Computed values

Calculations on fcc calcium (-1% (111) biaxial strain) with PBEsol yield a V/N of 40.0 Å3/atom. In the lab, unstrained Ca (Fm-3m) shows a volume of 43.63 Å³/atom (299 K, diffraction).
Calculations on OsO2 (space group P42/mnm) with LDA yield a V/N of 10.5 Å3/atom. In the lab, it shows a volume of 10.75 Å³/atom (diffraction).
With PBEsol, we obtain for TaMo2Pt (space group P42/mmc, No. 131) a V/N of 15.8 Å3/atom.
Calculations on CuAu-ordered GaAlN2 (-1% (001) biaxial strain) with PBEsol yield a V/N of 10.8 Å3/atom.
Calculations on calcium hydride (space group Fm-3m, No. 225) with PBEsol yield a V/N of 12.9 Å3/atom. In the lab, CaH2 (Pnma) shows a volume of 12.25 Å³/atom (150 K, diffraction).
Calculations on In2AlP3 (space group I-4m2) with r2SCAN yield a V/N of 23.8 Å3/atom.
Calculations on GaAlAs2 (space group R-3m, No. 166) with LAK yield a V/N of 19.2 Å3/atom.
With MACE-MPA-0 (machine-learned potential), we obtain for MoTaCN (space group P4/mmm, No. 123) a V/N of 10.5 Å3/atom.
With r2SCAN, we obtain for AuSn2 (space group Fm-3m) a V/N of 25.3 Å3/atom. Experimentally, AuSn2 (Pbca) has a volume of 23.88 Å³/atom (diffraction).
Calculations on Li2PtIn (space group F-43m, No. 216) with PET-OMAD-S (machine-learned potential) yield a V/N of 15.6 Å3/atom.
With PET-OMat-S (machine-learned potential), we obtain for TiTaRe2 (space group P4mm, No. 99) a V/N of 15.9 Å3/atom.
With PET-MAD-S 1.6 (machine-learned potential), we obtain for NaNCSe (space group R3m) a V/N of 21.8 Å3/atom.
Calculations on ScAu2Mg (space group Fm-3m) with PET-OMAD-S (machine-learned potential) yield a V/N of 18.0 Å3/atom.
With MEAM (force field), we obtain for 6H-silicon carbide (space group P63mc, No. 186) (+2.4% (11-20) biaxial strain) a V/N of 10.7 Å3/atom. When unstrained SiC (6-layer polytype, P63mc) is measured, the volume is 10.36 Å³/atom (diffraction).
Calculations on CsCl-type BeNi with PBE yield a V/N of 8.9 Å3/atom.
Calculations on potassium fluoride (space group Fm-3m, No. 225) (under 15 GPa pressure) with PET-OMAD-S (machine-learned potential) yield a V/N of 14.6 Å3/atom. As measured, KF (Fm-3m) at ambient pressure has a volume of 19.11 Å³/atom (diffraction).